Mg3CdZn2O6 in Cm was studied in PBEsol+D3(BJ) (remark: doubtful: it includes the strain energy of another functional's geometry), where its formation energy equals -2.0 eV/atom. Within PBEsol, CuGe2 in I4/mcm (relaxed from Fmmm) is found to have a formation energy of 0.1 eV/atom. Within r2SCAN, SnSi2CGe2 in P3m1 is found to have a formation energy of 0.4 eV/atom. Within PBE+U, KFeGe3O8 in P-1 is found to have a formation energy of -2.1 eV/atom. MnAuSi in Cm was studied in PBE, where its formation energy equals 0.0 eV/atom. Within PBEsol, Hf3VAlSi3 in Pm is found to have a formation energy of -0.6 eV/atom. Within LDA, SrCaHf2O6 in P4/mmm is found to have a formation energy of -3.7 eV/atom. YAlBN3 in P3m1 was studied in PET-OMat-S (machine-learned potential), where its formation energy equals -0.7 eV/atom. GeBi2SeTe3 in Imm2 was studied in PBEsol, where its formation energy equals -0.1 eV/atom. Within PET-OMat-S (machine-learned potential), TiPtNi in Imm2 is found to have a formation energy of -0.7 eV/atom. Hg2PBr in R3m was studied in SevenNet-0 (machine-learned potential) (remark: doubtful: it includes the strain energy of another functional's geometry), where its formation energy equals -0.1 eV/atom. Within PET-MAD-S 1.6 (machine-learned potential), B2 AuLi is found to have a formation energy of -0.5 eV/atom. KMnH3 in Pm-3m was studied in PBEsol, where its formation energy equals 0.0 eV/atom. ZnCdB4H16 in Cmm2 was studied in PET-OMat-S (machine-learned potential), where its formation energy equals 0.0 eV/atom. Li2FeMn3O8 in R-3m was studied in PBE+U, where its formation energy equals -2.0 eV/atom. FeCoPtNi in Pmmm was studied in PET-OMat-S (machine-learned potential), where its formation energy equals -0.2 eV/atom. ordered Ga0.75Al0.25 in P-6m2 was studied in PBE, where its formation energy equals 0.0 eV/atom. cubic Laves phase HfW2 was studied in PBE, where its formation energy equals -0.2 eV/atom. Hf3ZrO8 in I-42m was studied in PBEsol, where its formation energy equals -3.5 eV/atom. TaCoAl in Cmmm was studied in PBE, where its formation energy equals -0.2 eV/atom. Within PBE, LaTiNS2 in I212121 is found to have a formation energy of -1.6 eV/atom. antiperovskite Co3InN was studied in PBEsol, where its formation energy equals -0.1 eV/atom. Al3SbPAs in P3m1 was studied in PET-OMAD-S+D3(BJ) (machine-learned potential), where its formation energy equals -0.3 eV/atom. Within revTPSS, HfSiO4 in Cmmm (remark: doubtful: it includes the strain energy of another functional's geometry) is found to have a formation energy of -3.0 eV/atom. In the lab, HfSiO4 (I41/amd) shows a formation enthalpy of -2050 kJ/mol (powder, 298 K, drop solution calorimetry).